Calculated properties

According to PET-MAD-S 1.6 (machine-learned potential), CuInAsCl in I2_12_12_1 has a lowest optical phonon at the zone centre (negative if imaginary) of 30.96 cm⁻¹. At the PET-MAD-S 1.6 (machine-learned potential) level, Ga4Al3P3As4 in R3m shows a lowest optical phonon at the zone centre (negative if imaginary) of 38.14 cm⁻¹. According to DFT-PBEsol, Mg2ZnO3 in C2/m (-2% (001) biaxial strain) has a computed band gap of 2.83 eV. According to DFT (LDA), VPtTe4 in C2/m (-2.25% uniaxial strain along [001]) has a density of states within about 0.2 eV of the Fermi level of 0.636 states/eV per atom, a spin polarisation near the Fermi level of 32.31 % and a largest spin moment on one atom of 1.295 μB. At the HSE06@PBE level, ZrSi4GeN8 in I-4 shows a computed band gap of 3.82 eV. According to DFT (r2SCAN), hcp Cd in P63/mmc has a lattice constant a of 2.963 Å, a lattice constant c of 5.791 Å, a density of 8.478 g/cm³, a mean distance to the nearest neighbour of 2.963 Å and a shortest distance from Cd to another atom of 2.963 Å. As measured, Cd (P63/mmc) has a = 2.979, c = 5.616 Å (hcp, polycrystal, 298 K, powder x-ray diffraction) and a density of 8650 kg/m³ (hcp, 293 K). According to DFT-PBEsol, Mo2NiCo in P3m1 has an energy of formation of 0.23 eV/atom. At the PBE+D3 level, cubic perovskite LaAlO3 ([110] axis strained uniaxially by -3%) shows a volume of 10.7 Å³/atom. Experimentally, unstrained LaAlO3 (Pm-3m) has a volume of 11.08 Å³/atom (diffraction). According to PET-MAD-S 1.6 (machine-learned potential), Ag2CuSn in Pmn21 (-2.4% biaxial strain in the (001) plane) has an energy relative to the unstrained cell of 5.713 meV/atom and a mean in-plane stress, positive in tension of -2.147 GPa. At the RPBE level, a 2D form of SnSe shows an electron affinity of 3.23 eV. According to LAK, Sn2HfZrO6 in P4/mmm (remark: doubtful: it includes the strain energy of another functional's geometry) has an energy of formation of -2.61 eV/atom. According to MEAM (force field), β-CoAl ([001] axis strained uniaxially by +0.75%) has a volume of 11.7 Å³/atom. According to DFT-PBE, B2 CoFe in Pm-3m (remark: without LO-TO splitting) has a top optical phonon of 240 cm-1. At the DFT-PBEsol level, PbZrO3 in P4mm (+2% (001) biaxial strain, out-of-plane dimension fixed) shows a computed band gap of 2.10 eV. According to DFT-PBE, Rb4Si2GeCS2 in Cm (+0.8% uniaxial strain along [100]) has an energy relative to the unstrained cell of 0.138 meV/atom and a uniaxial stress, positive in tension of 0.215 GPa. According to DFT (r2SCAN), ordered HgS0.5Se0.5 in P-4m2 (+1% (001) biaxial strain) (remark: doubtful: it includes the strain energy of another functional's geometry) has an energy relative to the unstrained cell of 1.852 meV/atom. According to PET-OMAD-S (machine-learned potential), HfZrMo4N6 in P312 has an elastic constant C44 of 228.2 GPa, a Poisson's ratio (Hill average) of 0.256, a longitudinal speed of sound in a polycrystal of 7.469 km/s, a transverse speed of sound in a polycrystal of 4.277 km/s and an elastic Debye temperature of 647.5 K. According to DFT-PBEsol, AlNbO4 in P2_1/c (at a pressure of 3 GPa) has a hole mass (harmonic mean over directions) of 1.603 m_e. At the DFT-PBEsol level, AgCuAl3 in P2/m (+0.5% uniaxial strain along [100]) shows a density of states within about 0.2 eV of the Fermi level of 0.272 states/eV per atom, an energy relative to the unstrained cell of 0.164 meV/atom and a uniaxial stress, positive in tension of 0.643 GPa. At the GW (G₀W₀@PBE) level, BaHF in F-43m shows a computed smallest direct gap of 6.438 eV. At the PET-OMat-S (machine-learned potential) level, epsilon-Cu3Sn in Pmmn (at a pressure of 3 GPa) shows a volume of 14.1 Å³/atom. In the lab, Cu3Sn (Pmmn) at ambient pressure shows a volume of 14.05 Å³/atom (diffraction). At the rigid-ion Morse (force field) level, SnGe2SiO8 in Imm2 shows a bulk modulus of 263 GPa. According to PET-OMat-S (machine-learned potential), In2NAs in P3m1 (+1.5% (0001) biaxial strain) has a volume of 22.7 Å³/atom. According to DFT-PBEsol, GeSi2N4 in Pm has a shortest distance from Ge to its first shell of neighbours of 1.794 Å and a longest distance from Ge to its first shell of neighbours of 1.836 Å. At the DFT-PBE level, HfVC in P3m1 (remark: doubtful) shows a density of states within about 0.2 eV of the Fermi level of 0.970 states/eV per atom. According to rev-vdW-DF2, ordered PdSe1.5S0.5 in P2_1 (+1.5% (001) biaxial strain, out-of-plane dimension fixed) (remark: doubtful) has an energy relative to the unstrained cell of 5.656 meV/atom. According to MACE-MPA-0 (machine-learned potential), Au6SbAsO8 in P23 has an energy of formation of -0.30 eV/atom. According to DFT (LDA), skippenite (Bi2Se2Te) in R-3m has an energy of formation of -0.31 eV/atom. When it is measured, the formation enthalpy is -128 kJ/mol. At the DFT-PBE level, ordered Ta0.5Nb0.5C in P-6m2 (+1.6% (0001) biaxial strain, out-of-plane dimension fixed) shows a mean distance to the nearest neighbour of 2.177 Å, a shortest distance from C to its first shell of neighbours of 2.177 Å and a longest distance from C to its first shell of neighbours of 2.213 Å. According to DFT-PBEsol, ordered SnS0.25Se0.75 in Imma has a density of 6.056 g/cm³, a mean distance to the nearest neighbour of 2.912 Å, a lattice constant a of 5.856 Å, a lattice constant b of 5.856 Å, a lattice constant c of 23.78 Å and a mean distance from the Sn site to its 6 nearest neighbours of 2.944 Å. At the HSE06@PBE level, HgCd3S2Se2 in Pmm2 (on the lattice of HgZn3S2Se2) shows a computed smallest direct gap of 1.494 eV. According to DFT-PBE, In2GaAl3N6 in Cm (-1.5% (001) biaxial strain) has a volume of 12.2 Å³/atom.